Calculated properties

evGW0@PBEsol predicts that Cu2 Se2 Sr1 in P-3m1 has a calculated band gap of 1.11 eV.
HSE06 predicts that C2 N2 V1 Zr3 in R-3m (remark: not the ground state; doubtful) has a calculated band gap of 0.00 eV.
BEEF-vdW predicts that Al2 Cu3 Mo1 in P4/mmm has a calculated band gap of 0.00 eV.
HSE12s predicts that Au3 Ga2 Zn1 in P4/mmm has a calculated band gap of 0.00 eV.
PBEsol gives rubidium niobate in P4mm (using the KNbO3 cell parameters) a calculated band gap of 1.56 eV.
HSE06 predicts that Sc2 Se2 Te1 in Immm (P = 2 GPa) has a calculated band gap of 1.25 eV.
LC-ωPBE+SOC predicts that InGa4AlNP5 in Cm has a calculated band gap of 5.48 eV.
LDA gives S2 Se2 Sn1 Zr1 in Pm a calculated band gap of 0.00 eV.
HSE06 gives Ca2 Ni1 in I4/mcm a calculated band gap of 0.00 eV.
r2SCAN predicts that Ba2CdH6 in Fm-3m has a calculated band gap of 2.13 eV.
LDA predicts that La4 O4 Se3 in Amm2 (-1.6% equibiaxial strain in (010)) has a calculated band gap of 1.05 eV. In the lab, unstrained La4 O4 Se3 (Amm2) shows an optical gap of 1.9 eV (roughly, at an unstated temperature, by diffuse reflectance).
HSE06 predicts that Mo2 Te8 Ti1 W1 in Pmm2 (P = 1 GPa) has a calculated band gap of 0.00 eV.